Calculated properties

Q: What does GGA-PBEsol give for Zn₆STe₅ (P3m1) (+3% (101̄0) biaxial strain)?
A: The volume is 27 Å³ per atom.

Q: What does SOGGA give for Rh₄AgCu (Amm2) (remark: doubtful: it includes the strain energy of another functional's geometry)?
A: The formation energy is 0.2 eV per atom.

Task: estimate the HSE result for RaMgPH (P3m1).
Answer: theoretical band gap 2.7 eV

Q: What does PET-OMat-S (machine-learned potential) give for MnMoP₂ (P6₃/mmc) (remark: without LO-TO splitting)?
A: The highest zone-center phonon is 416 cm⁻¹.

Task: estimate the HSE result for HgZnO₂ (R3̄m) (-1.6% (101̄0) biaxial strain) (remark: doubtful: a label or description may not fit the structure that was computed).
Answer: theoretical smallest direct gap 2.603 eV, hole mass (harmonic mean over directions) 1.108 m_e, energy relative to the unstrained cell 5.525 meV/atom and mean in-plane stress, positive in tension -3.178 GPa

Q: What does HSE give for Hf₂WNi₄Ge₄ (Immm)?
A: The theoretical band gap is 0.0 eV.

Task: estimate the PET-OMat-S (machine-learned potential) result for ZrMoSi (Pnma) (-2% (100) biaxial strain).
Answer: energy relative to the unstrained cell 14.01 meV/atom and mean in-plane stress, positive in tension -6.530 GPa

Q: What does GGA-PBEsol give for In₃Al₄AsBi₆ (R3m)?
A: The formation energy is 0.1 eV per atom.

Task: estimate the r²SCAN result for FeIr₂Co (Pmmn).
Answer: magnetic moment 1.0 μB per atom

Task: estimate the GGA-PBEsol result for γ-Mg₂GeO₄ (under 7.5 GPa pressure).
Answer: volume 10 Å³ per atom
In the lab, Mg2GeO4 (Fd-3m) at ambient pressure shows a volume of 10.01 Å³/atom (diffraction).

Task: estimate the MACE-MPA-0 (machine-learned potential) result for Al6C3N2 (R-3m) (+1% uniaxial strain along [1-100]).
Answer: volume 12 Å³ per atom
Experimentally, unstrained Al6C3N2 (R-3m) has a volume of 11.08 Å³/atom (diffraction).

Q: What does HSE give for Cs₂InSb (P2₁/m) (uniaxial strain ∥ [010]: -1%)?
A: The volume is 50 Å³ per atom.

Task: estimate the r2SCAN+SOC result for La₃Ru₂Ge₃ (C2/m).
Answer: formation energy -0.7 eV per atom

Task: estimate the LDA result for C₁₄H₁₂Br₄ (P1̄) (under 1 GPa pressure).
Answer: hole mass (harmonic mean over directions) 1.627 m_e

Q: What does rSCAN give for NbRhAl5 (P4/mmm)?
A: The theoretical band gap is 0.0 eV.

Q: What does GGA-PBEsol give for Na₂Sb₂SeS₃ (R3̄m) (remark: doubtful: the cell's symmetry or starting geometry may have kept it from a lower structure)?
A: The formation energy is -0.7 eV per atom.